formula	space group	system	functional	remark	result	measured
HfSSe	-	ultrathin sheet	MACE-MPA-0 (machine-learned potential)	without LO-TO splitting	highest zone-center phonon frequency 326 cm⁻¹	-
WMoS4	-	sheet, -0.75% uniaxial strain in its plane, at right angles to a shortest lattice vector	HSE06@PBE	-	calculated band gap 2.41 eV	-
Be3Cd3SSe5	P3m1	-	PBEsol	-	lowest optical phonon at the zone centre (negative if imaginary) 24.67 cm⁻¹	-
ordered Mg0.75Zn0.25O	Cmmm	-	PBEsol	-	calculated smallest direct gap 3.342 eV	-
sodium nitrate (NaNO3)	R32	-	LDA	-	calculated band gap 2.84 eV	-
BiBr2LaN2	Pmm2	-	PBE+D3(BJ)	-	volume 25.6 Å³ per atom	-
ordered Ge0.125Si0.875	Pm	-	PBE	-	volume 20.8 Å³ per atom	-
MoSeTe	P63mc	-	r2SCAN+rVV10	-	lowest optical phonon at the zone centre (negative if imaginary) 24.57 cm⁻¹	-
strontium gallium tantalate (Sr2GaTaO6)	I4/m	+1% biaxial strain in the (001) plane	PBE	-	energy relative to the unstrained cell 1.691 meV/atom; mean in-plane stress, positive in tension 2.327 GPa	-
wurtzite ZnS	P63mc	+1.2% biaxial strain in the (0001) plane	PBE	without LO-TO splitting	highest zone-center phonon frequency 318 cm⁻¹	unstrained ZnS (F-43m): highest zone-centre phonon 277.5 cm⁻¹ (16 K, Raman scattering)
MgZnO2	Cm	+3% biaxial strain in the (001) plane	rigid-ion Morse (force field)	-	volume 12.1 Å³ per atom	-
LiPdSn2	Fm-3m	-	WC	-	bulk modulus 79 GPa	-
BiNbTe4	Imma	-	PET-OMAD-S (machine-learned potential)	without LO-TO splitting	highest zone-center phonon frequency 207 cm⁻¹	-
SbB5N6	P3m1	-	r2SCAN+D3(BJ)-ATM+SOC	-	calculated band gap 0.00 eV	-
CrSr2Te6Ti	P-3m1	-	MACE-MPA-0 (machine-learned potential)	without LO-TO splitting	highest zone-center phonon frequency 239 cm⁻¹	-
ordered Hf0.5Ti0.5O2	P-4m2	-	WC	doubtful: it includes the strain energy of another functional's geometry	formation energy -3.37 eV per atom	HfTiO4 (orthorhombic alpha-PbO2 type, disordered, Pbcn): formation enthalpy -2034 kJ/mol, or -3.513 eV/atom (powder, 298 K, oxide-melt solution calorimetry with tabulated oxide enthalpies)
ordered MgS0.5Te0.5	P3m1	+2% biaxial strain in the (0001) plane	PBEsol	-	lattice constant a 4.379 Å; lattice constant c 13.46 Å; density 3.095 g/cm³; mean distance to the nearest neighbour 2.559 Å; shortest distance from Te to its first shell of neighbours 2.723 Å; longest distance from Te to its first shell of neighbours 2.827 Å	-
MnCoNiGe	F-43m	-	PBEsol	-	density of states within about 0.2 eV of the Fermi level 0.940 states/eV per atom; mean Fermi velocity 2.879 10⁵ m/s; spin polarisation near the Fermi level -45.10 %; largest spin moment on one atom 3.231 μB	-
silver gallium sulfide (AgGaS2)	P-6m2	-	LDA	-	formation energy -0.17 eV per atom	AgGaS2 (I-42d): formation enthalpy -302.8 kJ/mol (298 K, EMF)
Ba3GeTe4	Pm-3m	-	PBEsol	-	lowest optical phonon at the zone centre (negative if imaginary) -132.6 cm⁻¹	-
NiWO4	P2/c	+1.5% biaxial strain in the (001) plane	mBJ	-	net magnetic moment 0.33 μB per atom	-
aluminum antimonide (AlSb)	-	-	GW (G₀W₀@PBE)	-	calculated smallest direct gap 1.960 eV	smallest direct gap 2.22 eV (single crystal, 300 K, p-type, electroreflectance)
ordered W0.75Mo0.25Si2	Cmmm	+1% biaxial strain in the (100) plane, other dimensions held	r2SCAN	doubtful: the average over energy may be far from the value at the Fermi level itself, and can even change the other way	density of states within about 0.4 eV of the Fermi level 0.098 states/eV per atom	-
ordered Sn0.3Ge0.4Si0.3	Cm	-	r2SCAN	-	volume 25.4 Å³ per atom	-